DFT results

Q: What does MACE-MPA-0 (machine-learned potential) give for the monoclinic Co5Fe2 (100) surface (C2/m) (3.9 Å thin film)?
A: The surface energy σ is 2.60 J m-2.

Task: estimate the r2SCAN+D3(BJ) result for a sheet of monoclinic MoW3S7Te (Cm) (1-layer-thick film).
Answer: cleaving energy 0.43 J m-2

Task: estimate the PET-OMAD-S (machine-learned potential) result for the orthorhombic LiHgTe (100) surface (Pnma) (15.7 Å thin film) (remark: doubtful: the cells may differ in a second way, such as a distortion that only some of them made, so their differences needn't come from the stated change).
Answer: surface energy σ 0.29 J m-2

Q: What does PET-OMat-S+D3(BJ) (machine-learned potential) give for the trigonal HgCdS2 (11-20) surface (P3m1) (6.2 Å thin film)?
A: The surface energy σ is 0.43 J m-2.

Task: estimate the PBEsol+D3 result for the (100) surface of SiC (Pmma) (9.0 Å film).
Answer: computed bandgap 0.18 eV
In experiments on bulk SiC (4H, P63mc), the band gap is 3.25 eV (300 K).

Q: What does PBE give for orthorhombic Pt3Fe (Pmmm)?
A: The V/N is 14.9 Å3/atom.
When Pt3Fe (Pm-3m) is measured, the volume is 14.42 Å³/atom (diffraction).

Q: What does r²SCAN give for rhombohedral Ga4C (R-3m) (remark: doubtful: it includes the strain energy of another functional's geometry)?
A: The formation enthalpy is 0.27 eV per atom.

Task: estimate the PBEsol result for the body-centered cubic Nb (111) surface (12.3 Å thin film).
Answer: surface energy σ 2.61 J m-2
Experimentally, Nb (Im-3m) has a mean surface energy of 2.1 J/m² (high temperature, printed temperature unit doubtful).

Q: What does WC give for MnCoPd6 (P4/mmm)?
A: The electronic DOS in a window of about ±0.4 eV centered on the Fermi energy is 1.090 states/eV per atom, the near-EF spin polarization is -36.74 % and the largest local spin magnetic moment μ_spin is 3.835 μB.

Q: What does HSE06 give for a neutral O vacancy (V_O) in tetragonal Ge2CO2 (I-4m2) (25-atom supercell, -0.5% in-plane biaxial strain, (001)-oriented in the ordered crystal's frame)?
A: The computed maximum bandgap in the neighbourhood of the Fermi energy is 2.172 eV and the computed ε(lowest unoccupied) − ε(highest occupied) is 2.172 eV.

Q: What does PBE+D3(BJ) give for a sheet of monoclinic W4As3Te2I3 (Pm) (1-layer-thick film)?
A: The formation enthalpy is 0.17 eV per atom.

Q: What does HSE06 give for the rhombohedral Al3GaP3As (11-20) surface (R3m) (3.9 Å thin film)?
A: The computed bandgap is 2.80 eV.

Task: estimate the PBE result for Pt replacing Ag (Pt_Ag) in tetragonal In4CuAg (I422) (on 1 of 4 sublattice sites).
Answer: unit-cell parameter a 6.847 angstrom, c 5.522 angstrom, average distance from the dopant site to its 10 nearest neighbors 2.848 angstrom and per-atom volume change ΔV/V0 -1.467 %

Q: What does PBEsol+D3 give for the monoclinic CdCaF4 (100) surface (C2/m) (6.2 Å thin film) (remark: doubtful: it includes the strain energy of another functional's geometry)?
A: The surface energy σ is 0.68 J m-2.

Task: estimate the PBEsol+D3 result for the monoclinic AlGaS3 (100) surface (C2/m) (15.1 Å thin film) (remark: doubtful: it includes the strain energy of another functional's geometry).
Answer: surface energy σ 0.41 J m-2

Task: estimate the PBEsol result for the rhombohedral WVCN (11-20) surface (R3m) (6.0 Å thin film).
Answer: electronic DOS in a window of about ±0.2 eV centered on the Fermi energy 0.512 states/eV per atom

Q: What does PET-OMAD-S (machine-learned potential) give for Pd substituting for Cu in MgCu4Sn (F-43m) (1 in 16)?
A: The substitution energy E_sub is -0.52 eV.

Q: What does optB88-vdW give for a sheet of PtSe2?
A: The computed maximum bandgap in the neighbourhood of the Fermi energy is 1.500 eV and the computed ε(lowest unoccupied) − ε(highest occupied) is 1.500 eV.

Q: What does LDA give for Al replacing Ga (Al_Ga) (site 5 of 6) in triclinic Ga3As2Bi (P1) (on 1 of 12 sublattice sites)?
A: The computed ε(lowest unoccupied) − ε(highest occupied) is 0.000 eV.

Task: estimate the LDA result for the hexagonal Zn2SSe (10-10) surface (P6_3mc) (13.4 Å thin film) (remark: doubtful: it includes the strain energy of another functional's geometry).
Answer: surface energy σ 0.62 J m-2

Task: estimate the PBEsol result for the (11-20) surface of CdCuSe2 (R3m) (4.0 Å film).
Answer: electronic DOS in a window of about ±0.2 eV centered on the Fermi energy 0.812 states/eV per atom

Q: What does LDA (VWN) give for trigonal Sc2Ge2Se3S2 (P-3m1)?
A: The me* is 0.28 m_0.

Task: estimate the PBE result for tetragonal AlNiPdMn (P4mm).
Answer: unit-cell parameter a 2.965 angstrom, c 6.168 angstrom, D_calc 7.564 g/cm³, mean nearest-neighbour (NN) spacing 2.551 angstrom and minimum interatomic distance 2.515 angstrom

Q: What does HSE06@PBE give for MgZnGe2O6 (Pmc21)?
A: The computed maximum bandgap in the neighbourhood of the Fermi energy is 3.809 eV and the computed ε(lowest unoccupied) − ε(highest occupied) is 3.809 eV.

Task: estimate the PET-OMat-S (machine-learned potential) result for Pt replacing Cu (Pt_Cu) in rhombohedral CuAl (R-3m) (on 1 of 16 sublattice sites).
Answer: substitution energy E_sub -1.49 eV

Q: What does r2SCAN+rVV10 give for Al replacing Si (Al_Si) (next to 4 Ge, 2 Si, 4 Ti and 2 W) in monoclinic Ti3WSi3Ge (Pm) (16.7% Al doping)?
A: The electronic DOS in a window of about ±0.4 eV centered on the Fermi energy is 0.501 states/eV per atom.

Q: What does B3LYP give for Br replacing I (Br_I) in marshite (CuI) (on 1 of 16 sublattice sites)?
A: The computed maximum bandgap in the neighbourhood of the Fermi energy is 3.151 eV and the computed ε(lowest unoccupied) − ε(highest occupied) is 3.151 eV.
In experiments on undoped CuI (F-43m), the band gap is 3.1 eV (approximate value).

Task: estimate the PBEsol result for the monoclinic InTe (010) surface (C2/m) (6.7 Å thin film).
Answer: electron affinity χ 4.67 eV

Task: estimate the LDA result for the (11-20) surface of Al5PAs3Sb (R3m) (8.1 Å film).
Answer: surface energy σ 0.80 J m-2

Task: estimate the PBE result for neutral antisite N on the B sublattice (N_B) in w-BN (P6_3mc) (36-atom supercell).
Answer: mean radial displacement of the defect's first coordination shell (positive outward) 0.063 angstrom and largest displacement of a host atom 0.326 angstrom

Q: What does PBE give for a sheet of Bi2Sb4Se2Te7?
A: The unit-cell parameter a is 4.295 angstrom, the cell length b is 22.34 angstrom, the mean nearest-neighbour (NN) spacing is 2.995 angstrom, the height difference Δz between the highest and lowest atoms is 7.499 angstrom and the avg. distance from Sb to its 6 NNs is 3.068 angstrom.

Q: What does r²SCAN give for the orthorhombic TiTa2C3 (001) surface (Immm) (18.7 Å thin film)?
A: The surface energy σ is 3.84 J m-2.